Calculated properties

GdScO3 (space group R3c), temperature: 300 by Boltzmann equation in PET-OMat, on a structure that the potential relaxed and DFT didn't → coherence fraction κ_C/κ_L at 300 K (MLIP, BTE) 5.43 %, proportion of heat-carrying phonon scattering due to 4-phonon interactions at 300 K (Peierls-Boltzmann equation, machine-learning force field) 4.9 %, MFP below which phonons contribute 50% of κ_lat at 300 K (ML potential, BTE) 85.7 nm, phonon thermal conductivity along a at 300 K from the BTE with MLIP force constants 7.66 W/(m·K), bb component of the lattice thermal conductivity tensor at 300 K (BTE with MLIP force constants) 7.66 W/(m·K), c-axis κ_lat at 300 K from Boltzmann transport with a machine-learned force field 7.16 W/(m·K); vs experimental value: GdScO3 (Pnma): thermal conductivity = 3.5 W/(m K) (350 K, 3-omega)
PtSe (space group P42/mmc), temperature: 300 by Boltzmann equation in PET-MAD, on a structure that the potential relaxed and DFT didn't → coherence fraction κ_C/κ_L at 300 K (MLIP, BTE) 0.15 %, proportion of heat-carrying phonon scattering due to 4-phonon interactions at 300 K (Peierls-Boltzmann equation, machine-learning force field) 7.3 %, MFP below which phonons contribute 50% of κ_lat at 300 K (ML potential, BTE) 163.3 nm, phonon thermal conductivity along a at 300 K from the BTE with MLIP force constants 41.60 W/(m·K), bb component of the lattice thermal conductivity tensor at 300 K (BTE with MLIP force constants) 41.60 W/(m·K), c-axis κ_lat at 300 K from Boltzmann transport with a machine-learned force field 33.54 W/(m·K)
ZrCuSiAs-type LaZnAsO, temperature: 300 by Boltzmann equation in PET-MAD, on a structure that the potential relaxed and DFT didn't → coherence fraction κ_C/κ_L at 300 K (MLIP, BTE) 2.48 %, proportion of heat-carrying phonon scattering due to 4-phonon interactions at 300 K (Peierls-Boltzmann equation, machine-learning force field) 7.0 %, MFP below which phonons contribute 50% of κ_lat at 300 K (ML potential, BTE) 20.8 nm, phonon thermal conductivity along a at 300 K from the BTE with MLIP force constants 7.46 W/(m·K), bb component of the lattice thermal conductivity tensor at 300 K (BTE with MLIP force constants) 7.46 W/(m·K), c-axis κ_lat at 300 K from Boltzmann transport with a machine-learned force field 2.44 W/(m·K)
Li2ZnTiO4 (space group I-42m), temperature: 300 by Boltzmann equation in PET-MAD, on a structure that the potential relaxed and DFT didn't → coherence fraction κ_C/κ_L at 300 K (MLIP, BTE) 1.40 %, proportion of heat-carrying phonon scattering due to 4-phonon interactions at 300 K (Peierls-Boltzmann equation, machine-learning force field) 8.2 %, MFP below which phonons contribute 50% of κ_lat at 300 K (ML potential, BTE) 47.7 nm, phonon thermal conductivity along a at 300 K from the BTE with MLIP force constants 19.96 W/(m·K), bb component of the lattice thermal conductivity tensor at 300 K (BTE with MLIP force constants) 19.96 W/(m·K), c-axis κ_lat at 300 K from Boltzmann transport with a machine-learned force field 10.25 W/(m·K)
SrSb2O6 (space group P-31m), temperature: 300 by Boltzmann equation in PET-MAD, on a structure that the potential relaxed and DFT didn't → coherence fraction κ_C/κ_L at 300 K (MLIP, BTE) 2.43 %, proportion of heat-carrying phonon scattering due to 4-phonon interactions at 300 K (Peierls-Boltzmann equation, machine-learning force field) 4.4 %, MFP below which phonons contribute 50% of κ_lat at 300 K (ML potential, BTE) 37.8 nm, phonon thermal conductivity along a at 300 K from the BTE with MLIP force constants 13.53 W/(m·K), bb component of the lattice thermal conductivity tensor at 300 K (BTE with MLIP force constants) 13.53 W/(m·K), c-axis κ_lat at 300 K from Boltzmann transport with a machine-learned force field 4.93 W/(m·K)
Cs2TlCuTiTe4 (space group P212121), temperature: 300 by Boltzmann equation in PET-MAD, on a structure that the potential relaxed and DFT didn't → coherence fraction κ_C/κ_L at 300 K (MLIP, BTE) 41.81 %, proportion of heat-carrying phonon scattering due to 4-phonon interactions at 300 K (Peierls-Boltzmann equation, machine-learning force field) 13.6 %, MFP below which phonons contribute 50% of κ_lat at 300 K (ML potential, BTE) 10.5 nm, phonon thermal conductivity along a at 300 K from the BTE with MLIP force constants 0.19 W/(m·K), bb component of the lattice thermal conductivity tensor at 300 K (BTE with MLIP force constants) 0.31 W/(m·K), c-axis κ_lat at 300 K from Boltzmann transport with a machine-learned force field 0.17 W/(m·K)
cubic BAs (space group F-43m), temperature: 300 by Boltzmann equation in PET-MAD, on a structure that the potential relaxed and DFT didn't → coherence fraction κ_C/κ_L at 300 K (MLIP, BTE) 0.08 %, proportion of heat-carrying phonon scattering due to 4-phonon interactions at 300 K (Peierls-Boltzmann equation, machine-learning force field) 29.1 %, MFP below which phonons contribute 50% of κ_lat at 300 K (ML potential, BTE) 1160.8 nm, phonon thermal conductivity along a at 300 K from the BTE with MLIP force constants 1215.16 W/(m·K), bb component of the lattice thermal conductivity tensor at 300 K (BTE with MLIP force constants) 1215.16 W/(m·K), c-axis κ_lat at 300 K from Boltzmann transport with a machine-learned force field 1215.16 W/(m·K); vs experimental value: thermal conductivity = 1140 W/(m K) (zincblende), thermal conductivity = 1000 W/(m K) (zincblende, single crystal, grown by chemical vapor transport)
CaCo2GeO6 (space group C2/m), temperature: 300 by Boltzmann equation in PET-MAD, on a structure that the potential relaxed and DFT didn't → coherence fraction κ_C/κ_L at 300 K (MLIP, BTE) 1.50 %, proportion of heat-carrying phonon scattering due to 4-phonon interactions at 300 K (Peierls-Boltzmann equation, machine-learning force field) 3.7 %, MFP below which phonons contribute 50% of κ_lat at 300 K (ML potential, BTE) 32.3 nm, phonon thermal conductivity along a at 300 K from the BTE with MLIP force constants 21.31 W/(m·K), bb component of the lattice thermal conductivity tensor at 300 K (BTE with MLIP force constants) 19.93 W/(m·K), c-axis κ_lat at 300 K from Boltzmann transport with a machine-learned force field 7.68 W/(m·K)